{"compound": "SnSiO4", "space_group": "Pmma", "method": "hybrid DFT (HSE06)", "calculated VBM–CBM gap [eV]": 4.34}
{"compound": "TlCs2Cl5", "space_group": "I4mm", "method": "r²SCAN0", "calculated VBM–CBM gap [eV]": 4.48}
{"compound": "Ag3AuCa", "space_group": "I4mm", "system": "cell parameters taken from CaAuCd3", "method": "SOGGA", "calculated VBM–CBM gap [eV]": 0.00}
{"compound": "SnAlPt2Ca", "space_group": "P4/nmm", "system": "-1% [110] uniaxial strain", "method": "DFT (PBEsol)", "calculated VBM–CBM gap [eV]": 0.00}
{"compound": "C22H14N2", "space_group": "P2_1/c", "method": "HISS", "calculated VBM–CBM gap [eV]": 3.01}
{"compound": "hexagonal pentatitanium trisilicide", "method": "DFT (r2SCAN)", "calculated VBM–CBM gap [eV]": 0.00, "measured": "band gap 0 eV (metallic, no gap)"}
{"compound": "InNb2O6", "space_group": "C2/m", "method": "hybrid DFT (HSE06)", "calculated VBM–CBM gap [eV]": 0.00}
{"compound": "AuYOS", "space_group": "Cmme", "system": "+1% biaxial strain parallel to (001)", "method": "B3LYP", "calculated VBM–CBM gap [eV]": 1.72}
{"compound": "RuCaBaBO6", "space_group": "F-43m", "method": "DFT (PBEsol)", "remark": "not the ground state", "calculated VBM–CBM gap [eV]": 0.00}
{"compound": "molybdenum diphosphide", "space_group": "Cmc2_1", "system": "+1.5% strain along [100], no Poisson relaxation", "method": "DFT (PBEsol)", "calculated VBM–CBM gap [eV]": 0.00, "measured": "unstrained MoP2 (orthorhombic Cmc21): band gap 0 eV (metallic, no gap)"}
{"compound": "Cu2LiSbSe4", "space_group": "I-42m", "method": "r²SCANh", "calculated VBM–CBM gap [eV]": 0.75}
{"compound": "NiPdPt2Co2", "space_group": "P4mm", "method": "PBEsol+DMFT", "calculated VBM–CBM gap [eV]": 0.00}
{"compound": "NbTa4CrB6", "space_group": "P2/m", "method": "HISS", "calculated VBM–CBM gap [eV]": 0.00}
{"compound": "MnHgI2", "space_group": "C2/m", "method": "hybrid DFT (HSE06)", "calculated VBM–CBM gap [eV]": 3.03}
{"compound": "C16H8Br8GaS4Se8", "space_group": "C2/c", "system": "-0.5% [001] uniaxial strain", "method": "HISS", "calculated VBM–CBM gap [eV]": 0.00}
{"compound": "Zn3Pt5", "space_group": "R-3m", "method": "DFT (PBEsol)", "calculated VBM–CBM gap [eV]": 0.00}
{"compound": "CoY", "space_group": "Cmcm", "system": "cell parameters taken from YAl", "method": "hybrid DFT (HSE06)", "remark": "doubtful: it relaxed to a cell whose proportions differ from the given one's by over 8%", "calculated VBM–CBM gap [eV]": 0.00}
{"compound": "SnCu2S2Te", "space_group": "Imm2", "method": "hybrid DFT (HSE06)", "calculated VBM–CBM gap [eV]": 1.03}
{"compound": "ZrCu", "space_group": "Cm", "system": "-1.5% [001] uniaxial strain", "method": "DFT (r2SCAN)", "calculated VBM–CBM gap [eV]": 0.00}
{"compound": "Ga2In3P4As", "space_group": "I-4m2", "method": "HSEsol", "calculated VBM–CBM gap [eV]": 1.33}
{"compound": "VNaO2", "space_group": "P2/c", "method": "DFT (PBEsol)", "calculated VBM–CBM gap [eV]": 0.00}
{"compound": "Ge4STe3", "space_group": "R3m", "system": "+1% biaxial strain parallel to (0001)", "method": "hybrid DFT (HSE06)", "calculated VBM–CBM gap [eV]": 0.40}
{"compound": "PtHf2Se3Te3", "space_group": "Cm", "system": "+1.6% strain along [100], no Poisson relaxation", "method": "HSE06+D3", "calculated VBM–CBM gap [eV]": 0.79}
{"compound": "IrRbAsO6", "space_group": "P312", "method": "DFT (r2SCAN)", "calculated VBM–CBM gap [eV]": 0.00}